crystal	symmetry	case	theory	result	observed
PbCdSn2S4	Pm	sheet, 1 layer	HISS	calculated direct gap Eg,dir 1.153 eV; directionally averaged hole effective mass (harmonic mean) 0.273 m0	-
MgZn3O4	I4/mmm	-	hybrid DFT (HSE06)	calculated direct gap Eg,dir 4.319 eV	MgZn3O4 (alloy, P63mc): band gap = 3.83 eV (film, optical absorption)
3R-ScAgO2 (11-20)	-	6.4 Å film	DFT (PBEsol)	calculated direct gap Eg,dir 2.422 eV	-
orthorhombic Cd3S2Te (010)	Imm2, #44	12.8 Å film	hybrid DFT (HSE06)	calculated direct gap Eg,dir 1.738 eV	-
orthorhombic PbSn2S2Se (100)	Cmc2_1, #36	11.3 Å film	DFT (PBEsol)	calculated direct gap Eg,dir 0.772 eV	-
monoclinic LaTaO4 (001)	P2_1/c, #14	11.5 Å film	hybrid DFT (HSE06)	calculated direct gap Eg,dir 5.476 eV	-
CsInBr3	R-3	(10-10) surface, 9.4 Å film	HISS	calculated direct gap Eg,dir 2.199 eV	-
trigonal ordered MgSe0.5Te0.5 (11-20)	P3m1, #156	11.0 Å film	hybrid DFT (HSE06)	calculated direct gap Eg,dir 3.276 eV	-